C18H10F3NO6S4 (P-1): calculated and measured properties

Volume: calculated: rVV10 11.43 Å³/atom; PET-OMat-S+D3(BJ) (machine-learned potential) 11.69 Å³/atom | expt.: 11.74 Å³/atom (300 K, diffraction)